compound & symmetry & theory & volume per atom [Å^3/atom] & lab value \\
\hline
tetragonal TlInTe$_2$ & - & MS2 & 32 & volume 32.28 Å³/atom (diffraction) \\
rocksalt AgCl & - & rVV10 & 22 & volume 21.33 Å³/atom (diffraction) \\
BiCu3S3 & P212121 & r²SCAN & 19 & volume 19.26 Å³/atom (diffraction) \\
Pb5Ge3O11 & P3 & B3LYP & 19 & volume 16.76 Å³/atom (diffraction) \\
PtPb & No. 194 & optB86b-vdW & 23 & volume 21.49 Å³/atom (diffraction) \\
kyawthuite (BiSbO4) & C2/c & GGA-PBE & 14 & volume 12.86 Å³/atom (293 K, diffraction) \\
cubic SnTe & - & GGA-PBE & 33 & volume 31.45 Å³/atom (diffraction) \\
Sc$_5$Ga$_3$ & No. 193 & GGA-PBEsol & 20 & - \\
Th$_3$Si$_2$ & No. 127 & PET-OMATPES (a learned potential that was trained on r2SCAN), at its own relaxed structure and not DFT's & 26 & volume 25.50 Å³/atom (diffraction) \\
Fe$_2$BP$_3$O$_{12}$ & No. 176 & optB86b-vdW & 12 & volume 11.52 Å³/atom (293 K, diffraction) \\
BaTm$_2$ZnO$_5$ & No. 62 & BLYP & 14 & volume 13.57 Å³/atom (diffraction) \\
B1 SrTe & - & SCAN & 37 & - \\
orthorhombic SiP & Cmc21 & SCAN & 21 & volume 20.64 Å³/atom (293 K, diffraction) \\
B1 PrAs & - & revTPSS & 28 & volume 26.96 Å³/atom (diffraction) \\
Sn4As3 & R-3m & rVV10 & 27 & volume 24.76 Å³/atom (diffraction) \\
LiGaO2 & Pna21 & GGA-PBEsol & 11 & volume 10.75 Å³/atom (diffraction) \\